Measurements on bulk GeO2 (rutile, P42/mnm) find a band gap of 4.68 eV (10 K, optical absorption). HSE06@PBE predicts that a (110)-oriented rutile germanium(IV) oxide surface in P4_2/mnm (t_film = 12.7 Å) has a calculated smallest direct gap of 2.948 eV. r2SCAN meta-GGA gives the (11-20) surface of InGa2AlSb4 in R3m (11.0 Å film) a surface energy of 0.52 J/m². DFT (PBEsol) predicts that a (100)-oriented surface of RbO (rubidium oxide) in Immm (t_film = 12.5 Å) has an electron affinity of 0.94 eV. PET-OMat-S (machine-learned potential) gives intermetallic Fe2CoNi in Pmmm a lowest optical phonon at the zone centre (negative if imaginary) of 126.3 cm⁻¹. revPBE gives a (100)-oriented intermetallic WMo surface in Cmmm (t_film = 9.4 Å) a density of states within about 0.2 eV of the Fermi level of 0.975 states/eV per atom. HSE06 hybrid DFT predicts that phenacite-type trigermanium tetranitride has a calculated widest gap near the Fermi level of 3.522 eV and a calculated gap between filled and empty levels of 3.522 eV. PET-OMat-S (machine-learned potential) gives intermetallic CoCu in C2/m a bulk modulus of 168 GPa. SevenNet-l3i5 (machine-learned potential) gives a (100)-oriented intermetallic TiW2 surface in Fmmm (t_film = 6.3 Å) a surface energy of 4.00 J/m². DFT (PBEsol) gives a (010)-oriented surface of NiVTe4 (nickel vanadium telluride) in P2_1/m (t_film = 7.2 Å) a work function of 4.65 eV. SevenNet-0 (machine-learned potential) predicts that a (010)-oriented Rh2O3(II)-type diindium trioxide surface (t_film = 11.1 Å) has a surface energy of 1.13 J/m². SevenNet-l3i5 (machine-learned potential) gives a neutral oxygen vacancy (VO) (site 1 of 2) in BaSr2Ti3O9 (barium strontium titanium oxide) in P-3m1 (supercell size: 30 atoms, reference: pure elements) a formation energy of 4.89 eV. HSE06@PBE predicts that a (11-20)-oriented BaPbSSe surface in R3m (t_film = 4.5 Å) has an ionization energy of 4.80 eV. DFT-LDA predicts that a (110)-oriented rocksalt zirconium(III) nitride surface in Fm-3m (t_film = 4.8 Å) (remark: doubtful: it includes the strain energy of another functional's geometry) has a surface energy of 3.19 J/m². HSE06 hybrid DFT gives selenium on the chlorine site (SeCl) (site 1 of 2) in Na4Cl3Br in Immm (doped with 8.33% selenium and biaxially strained by -0.75% in the (100) plane) a calculated widest gap near the Fermi level of 3.000 eV, a calculated gap between filled and empty levels of 1.263 eV, a net spin moment of the cell of 1 μB and a largest spin moment on one atom of 0.509 μB. r2SCAN meta-GGA predicts that a (110)-oriented half-Heusler ZrCoSb surface (t_film = 6.5 Å) has a surface energy of 1.85 J/m². DFT (PBEsol) predicts that a (010)-oriented LaAsTe surface in Pnma (t_film = 8.3 Å) has an electron affinity of 3.54 eV.